Calculated properties

CdSn$_{2}$ZnO$_{4}$ in P4mm / SevenNet-0+D3(BJ) (machine-learned potential) (remark: without LO-TO splitting) / highest optical phonon frequency at Γ 522 cm^-1
SnO$_{2}$ in P3$_{1}$21 / DFT-PBEsol (remark: without LO-TO splitting) / highest optical phonon frequency at Γ 752 cm^-1 [experiment: SnO2 (rutile, P42/mnm): highest zone-centre phonon = 776 cm⁻¹ (single crystal, B2g, Raman)]
YPb$_{3}$ in Pm$\bar{3}$m, at the lattice parameters of CaPb$_{3}$ / PET-OMat-S (machine-learned potential) (remark: without LO-TO splitting) / highest optical phonon frequency at Γ 101 cm^-1
PdAl$_{2}$ in Fm$\bar{3}$m / EAM (force field) (remark: without LO-TO splitting) / highest optical phonon frequency at Γ 210 cm^-1
BaZrPb$_{6}$ in P4/mmm / PET-OMat-S (machine-learned potential) (remark: without LO-TO splitting) / highest optical phonon frequency at Γ 104 cm^-1
VSiC2 in Pm / PET-OMat-S (machine-learned potential) (remark: without LO-TO splitting) / highest optical phonon frequency at Γ 775 cm^-1
KBr in Fm$\bar{3}$m, at the lattice parameters of RbBr / DFT-PBE (remark: without LO-TO splitting) / highest optical phonon frequency at Γ 68 cm^-1 [experiment: KBr (Fm-3m): highest zone-centre phonon = 115 cm⁻¹ (film, far-infrared transmission)]
TlNbC$_{2}$ in P6$_{3}$mc / DFT-PBE (remark: without LO-TO splitting) / highest optical phonon frequency at Γ 758 cm^-1
CdBi$_{2}$ in I4$_{1}$22 / DFT-PBEsol (remark: without LO-TO splitting) / highest optical phonon frequency at Γ 139 cm^-1
SbGaAlP$_{3}$ in P3m1 / PET-OMat-S (machine-learned potential) (remark: without LO-TO splitting) / highest optical phonon frequency at Γ 431 cm^-1
zincochromite (ZnCr$_{2}$O$_{4}$), biaxially strained by -1.2% in the (001) plane / MACE-MPA-0 (machine-learned potential) (remark: not the ground state; without LO-TO splitting) / highest optical phonon frequency at Γ 621 cm^-1 [experiment: unstrained ZnCr2O4 (cubic normal spinel, Fd-3m): highest zone-centre phonon = 684 cm⁻¹ (powder, 300 K, Raman)]
Al$_{7}$P$_{2}$As$_{5}$ in R3m / PET-OMat-S (machine-learned potential) (remark: without LO-TO splitting) / highest optical phonon frequency at Γ 439 cm^-1
Ba$_{2}$ZrTiO$_{6}$ in Fm$\bar{3}$m / DFT-PBEsol (remark: without LO-TO splitting) / highest optical phonon frequency at Γ 771 cm^-1
TlVCSn in P3m1 / PET-OMat-S (machine-learned potential) (remark: without LO-TO splitting) / highest optical phonon frequency at Γ 797 cm^-1
ScNbO4 in Cmmm, -0.75% uniaxial strain along [100] / MACE-MPA-0 (machine-learned potential) (remark: without LO-TO splitting) / highest optical phonon frequency at Γ 757 cm^-1
TaMo$_{2}$N$_{3}$ in P$\bar{6}$m2 / PET-OMat-S (machine-learned potential) (remark: without LO-TO splitting) / highest optical phonon frequency at Γ 581 cm^-1
Ga$_{2}$PAs in P3m1, biaxially strained by +0.8% in the (0001) plane / GFN1-xTB (tight binding) (remark: without LO-TO splitting) / highest optical phonon frequency at Γ 299 cm^-1
TiNbMo$_{2}$ in C2/m, strained +3% in shear between [001] and [010] / PET-OMat-S (machine-learned potential) (remark: without LO-TO splitting) / highest optical phonon frequency at Γ 247 cm^-1
SnI4 in P-43m / rev-vdW-DF2 (remark: without LO-TO splitting) / highest optical phonon frequency at Γ 191 cm^-1
WSe$_{2}$, isolated sheet / rSCAN (remark: without LO-TO splitting) / highest optical phonon frequency at Γ 309 cm^-1
GaInO$_{3}$ in P6$_{3}$/mmc / DFT-PBE (remark: without LO-TO splitting) / highest optical phonon frequency at Γ 626 cm^-1
Co$_{2}$SeS in P$\bar{6}$m2 / PET-OMat-S (machine-learned potential) (remark: without LO-TO splitting) / highest optical phonon frequency at Γ 234 cm^-1
HfTi$_{2}$ZrN$_{4}$ in P2/m / PET-OMat-S (machine-learned potential) (remark: without LO-TO splitting) / highest optical phonon frequency at Γ 545 cm^-1
TiSi in Cmmm, -1.6% strain applied along the [001] axis / DFT (LDA) (remark: without LO-TO splitting) / highest optical phonon frequency at Γ 386 cm^-1